At the r2SCAN level, Pb3SnC2 in P-3m1 shows a near-Fermi-level density of states (DOS, window half-width ≈ 0.4 eV) of 0.390 states/eV per atom.
At the GLLB-SC level, orthorhombic TiLi4O4 in Cmcm (+1% uniaxial strain along [001]) (remark: doubtful) shows a direction-averaged hole mass m_h (harmonic mean) of 2.373 m_e.
At the PET-OMat-S (machine-learned potential) level, Co4HfNbSi4 in Cmmm shows an enthalpy of formation of -0.66 eV/atom.
According to PBEsol, monoclinic Sn2Au3Ag3 in Pm has a ⟨d_NN⟩ (Au site, 12-fold coordination) of 2.958 Å.
At the r2SCAN level, a freestanding sheet of Sn2SSe3 (remark: doubtful) shows a conduction band minimum below the vacuum level of 5.16 eV.
At the PBE0@PBE level, chalcopyrite-type NaPN2 (-2.4% biaxial strain in the (001) plane) shows a calculated band gap of 6.78 eV.
According to PBEsol, orthorhombic NbCr3Ta2C6 in Pmmm has a volume of 10.0 Å3/atom.
At the PBEsol level, Li2PdGa in F-43m shows a volume of 13.8 Å3/atom.
At the PBEsol level, orthorhombic VCu2KSe4 in Ama2 shows a calculated band gap of 0.80 eV.
According to MACE-MPA-0+D3(BJ) (machine-learned potential), monoclinic NbTaLa2O8 in P2 has a K_0 of 139 GPa.
At the PBEsol level, rhombohedral AlGaPAs in R3m (-0.5% biaxial strain in the (11-20) plane) shows a strain perpendicular to the (11-20) plane of 0.302 %.
At the r2SCAN level, trigonal Nb4Ta3ZrN8 in P3m1 (at 3 GPa) shows a near-Fermi-level density of states (DOS, window half-width ≈ 0.4 eV) of 0.216 states/eV per atom.
According to GLLB-SC, rutile HfO2 (+2% uniaxial strain along [110]) has a direction-averaged hole mass m_h (harmonic mean) of 2.259 m_e.
At the PET-OMat-S (machine-learned potential) level, orthorhombic Cu5Ni5La2 in Amm2 (-3% biaxial strain in the (001) plane) shows a strain energy E_s of 15.98 meV atom⁻¹ and a ⟨σ_∥⟩ (tension positive) of -5.954 GPa.
According to PBEsol, Ge3Hf3N8 in Pm has a calculated smallest valence-to-conduction band gap at the same k-point of 1.694 eV.
At the PBEsol level, Sb3N5 in Cmcm (+2.4% uniaxial strain along [001]) (remark: doubtful: the gap is so narrow that the bands may be crossed or inverted) shows a calculated smallest valence-to-conduction band gap at the same k-point of 0.207 eV.
According to PBEsol, tetragonal Zn3BN3 in P4/mmm has a lattice parameter along the a axis of 3.022 Å, a c-axis lattice parameter of 7.884 Å, a D_calc of 5.742 g/cc and a mean NN distance of 1.744 Å.
According to optB86b-vdW, hexagonal ZrHfN2 in P-6m2 (+0.5% uniaxial strain along [1-100]) has a near-Fermi-level density of states (DOS, window half-width ≈ 0.2 eV) of 0.266 states/eV per atom, a strain energy E_s of 0.371 meV atom⁻¹ and a uniaxial stress (+ tensile, − compressive) of 2.224 GPa.
According to HSE06@PBE, trigonal Cd4S3Se in P3m1 (at 3 GPa) has a calculated smallest valence-to-conduction band gap at the same k-point of 1.743 eV.
According to HSE06@PBE, tetragonal Zr2CaBaO6 in P4/mmm has a calculated band gap of 5.09 eV.
In the lab, AgCuS (room-temperature orthorhombic (beta), Cmc21) shows a band gap of 0.9 eV (optical diffuse reflectance). At the MS2 level, AgCuS in Cmcm shows a calculated band gap of 0.34 eV.
At the PBE level, tetragonal NbSiAs in P4/nmm shows an enthalpy of formation of -0.60 eV/atom.
According to mBJ, rhombohedral Zn2CdMg2O5 in R3m (-1.5% uniaxial strain along [0001]) has a m_e* of 0.51 m_e.
According to HSE06@PBE, Cd3ZnSe4 in P21 (+1.5% uniaxial strain along [001], other dimensions held) has a calculated smallest valence-to-conduction band gap at the same k-point of 1.519 eV.